NbTi2MoN4 [P4/mmm], under 4 GPa pressure / PBEsol / density of states within about 0.2 eV of the Fermi level: 0.523 states/eV per atom
monoclinic Nb6C5 [C2/m], uniaxially strained by -1.2% along [100] / PBE / lattice constant a: 5.429 Å / lattice constant b: 9.517 Å / lattice constant c: 5.492 Å / density: 7.666 g/cm³ / mean distance to the nearest neighbour: 2.147 Å / shortest distance from C to its first shell of neighbours: 2.110 Å; vs measured: Nb6C5 (C2/m): a = 5.447, b = 9.435, c = 5.447 Å (diffraction, on the paper's own axes)
ordered MnS0.5Se0.5 [R-3m], alternating spin-up and spin-down (0001) planes / RPBE (remark: doubtful: it includes the strain energy of another functional's geometry) / energy relative to the ferromagnetic start: -159.0 meV per Mn atom
Ru4CoNiAl6 [Cmmm] / optB86b-vdW (remark: doubtful) / density of states within about 0.4 eV of the Fermi level: 0.509 states/eV per atom / spin polarisation near the Fermi level: -11.47 %
LaPbGe [P-6m2] / PET-OMat-S (machine-learned potential) / elastic constant C11: 67.08 GPa / elastic constant C12: 84.15 GPa / elastic constant C13: 25.92 GPa / elastic constant C33: 76.76 GPa / elastic constant C44: 17.65 GPa
cubic perovskite potassium zinc fluoride, uniaxially strained by -0.75% along [001] / PBEsol / volume: 13.2 Å³/atom; vs measured: unstrained KZnF3 (Pm-3m): volume = 13.29 Å³/atom (diffraction)
SiO2 [I41/amd] / revPBE / volume: 8.9 Å³/atom; vs measured: SiO2 (P3221): volume = 12.56 Å³/atom (diffraction)
In2AlSb3 [I-4m2] / PBEsol / bulk modulus: 46 GPa
indium monosulfide [P-6m2] / PBE0 / theoretical smallest direct gap: 2.144 eV; vs measured: InS (β, orthorhombic): smallest direct gap = 2.58 eV
tausonite (STO), +1.6% biaxial strain parallel to (001) / HSE06 / theoretical smallest direct gap: 3.556 eV; vs measured: unstrained SrTiO3 (Pm-3m): smallest direct gap = 3.74 eV (photoelectrolysis quantum efficiency)
BaPt5 [P6/mmm], biaxially strained by -1.5% in the (0001) plane, cell otherwise fixed / MACE-MPA-0 (machine-learned potential) / energy relative to the unstrained cell: 9.408 meV/atom / mean in-plane stress, positive in tension: -5.260 GPa
CuPt-ordered GaP0.5As0.5, biaxially strained by +2% in the (0001) plane, cell otherwise fixed / MACE-MPA-0 (machine-learned potential) / energy relative to the unstrained cell: 9.569 meV/atom / mean in-plane stress, positive in tension: 3.279 GPa
RuCo2NiSi8 [R3m] / SevenNet-0 (machine-learned potential) / shear modulus (Hill average): 13.27 GPa / Young's modulus (Hill average): 38.69 GPa / elastic constant C11: 171.2 GPa / elastic constant C12: 141.3 GPa / elastic constant C13: 143.7 GPa / elastic constant C33: 199.2 GPa
NbVO5 [Pmn21] / PBE0 / theoretical smallest direct gap: 4.347 eV
Sn2GeSi3N8 [Pm] / PBEsol / energy of formation: -0.47 eV/atom
PbSiCSn [R3m] / SCAN / density of states within about 0.2 eV of the Fermi level: 0.356 states/eV per atom / mean Fermi velocity: 8.333 10⁵ m/s